Simulation summary

| Compound | Symmetry | Case | expt. | Functional | Remark | Highest Γ-point phonon frequency [cm-1] |
|---|---|---|---|---|---|---|
| VWN2 | P63/mmc | - | - | PBE | without LO-TO splitting | 638 |
| rhombohedral ScInO₃ | R3c, #161 | - | - | LDA | without LO-TO splitting | 645 |
| tetragonal GeTi₃O₈ | P-4m2, #115 | on the lattice of HfTi3O8 | - | PBE | without LO-TO splitting | 623 |
| tetragonal Cu₂PbGeS₄ | I-4, #82 | +2.4% biaxial strain in the (001) plane | - | PET-MAD-S 1.6 (machine-learned potential) | without LO-TO splitting | 327 |
| tetragonal LaNi₂Ge₂ | I4/mmm, #139 | +1% uniaxial strain along [001], other dimensions held | - | PBEsol | without LO-TO splitting | 241 |
| cubic Ni₂AuSn | Fm-3m, #225 | - | - | LDA | without LO-TO splitting | 204 |
| orthorhombic ZrO₂ | Pbcn, #60 | - | ZrO2 (monoclinic, P21/c): highest zone-centre phonon 753 cm⁻¹ (powder, Raman spectroscopy) | rigid-ion Morse (force field) | without LO-TO splitting | 900 |
| hexagonal B₃Nb₃N₈ | P-6, #174 | - | - | PET-OMAD-S (machine-learned potential) | without LO-TO splitting | 1056 |
| orthorhombic Pd₃AuCu₄ | Pmm2, #25 | - | - | PET-OMat-S (machine-learned potential) | without LO-TO splitting | 226 |
| rhombohedral ZnSiO₃ | R3m, #160 | - | - | MACE-MPA-0+D3(BJ) (machine-learned potential) | without LO-TO splitting | 684 |
| Sn3PbO4 | - | sheet, +1.6% uniaxial strain in its plane, at right angles to a shortest lattice vector | - | PBEsol | without LO-TO splitting | 513 |
| TiTe2 | - | sheet | - | PET-OMat-S (machine-learned potential) | without LO-TO splitting | 254 |
| tetragonal GeBiSbSe₄ | I-4m2, #119 | - | - | MACE-MPA-0 (machine-learned potential) | without LO-TO splitting | 138 |
| SnMgSe2 | R-3m | - | - | PBE | without LO-TO splitting | 224 |
| monoclinic ordered Sn₀.₃Ge₀.₄Si₀.₃ | Cm, #8 | - | - | PET-MAD-S 1.6 (machine-learned potential) | without LO-TO splitting | 376 |
| Al2SbAs | P-4m2 | - | - | PET-OMat-S (machine-learned potential) | without LO-TO splitting | 349 |
| tetragonal Rb₂BaZnF₆ | P4/mmm, #123 | - | - | LDA | without LO-TO splitting | 599 |
| monoclinic ordered Mg₀.₅Zn₀.₅O | Pm, #6 | +2.25% shear strain between [001] and [010] | - | PBEsol | without LO-TO splitting | 595 |
| hexagonal ordered Sn₁.₅Ge₁.₅N₄ | P-6, #174 | - | - | PBEsol | without LO-TO splitting | 842 |
| monoclinic ordered Ga₀.₂₅Sc₀.₅Al₀.₂₅N | P2/m, #10 | - | - | PET-OMAD-S (machine-learned potential) | without LO-TO splitting | 660 |
| rhombohedral LuAlO₃ | R-3c, #167 | - | - | PBEsol | without LO-TO splitting | 762 |
| cubic ordered MgSe₀.₇₅S₀.₂₅ | Pm-3m, #221 | +2.4% shear strain between [001] and [110] | - | PBE | without LO-TO splitting | 229 |
| trigonal AuAg₂ | P-3m1, #164 | - | - | EAM (force field) | without LO-TO splitting | 149 |
| rhombohedral ordered AlP₀.₅As₀.₅ | R3m, #160 | - | - | MACE-MPA-0 (machine-learned potential) | without LO-TO splitting | 396 |
| InI | - | sheet, +1% uniaxial strain in its plane, at right angles to a shortest lattice vector, other dimensions held | - | PET-OMAD-S (machine-learned potential) | without LO-TO splitting | 102 |
| tetragonal WSi2 | I4/mmm | -3% uniaxial strain along [100] | WSi2 (I4/mmm): highest zone-centre phonon 450 cm⁻¹ (film, Raman scattering) | PBEsol | without LO-TO splitting | 444 |
| pyrargyrite (Ag₃SbS₃) | - | - | highest zone-centre phonon 322 cm⁻¹ (powder, 77 K, infrared absorption) | r2SCAN | without LO-TO splitting | 335 |
| tetragonal ordered Sc₀.₆In₀.₄N | I4/mmm, #139 | +1% biaxial strain in the (001) plane | - | PET-MAD-S 1.6 (machine-learned potential) | without LO-TO splitting | 631 |
| rhombohedral ordered Ga₀.₅Al₀.₅N | R3m, #160 | +3% biaxial strain in the (11-20) plane | - | PBEsol | without LO-TO splitting | 654 |
| tetragonal TiAu₂ | I4/mmm, #139 | +0.8% biaxial strain in the (001) plane | - | PBEsol | without LO-TO splitting | 228 |
| tetragonal NaLiAsPN₄ | I-4, #82 | - | - | PBEsol | without LO-TO splitting | 946 |
| tetragonal CaZnO₂ | P-4m2, #115 | - | - | rigid-ion Morse (force field) | doubtful: it relaxed to a cell whose proportions differ from the given one's by over 8%; without LO-TO splitting | 555 |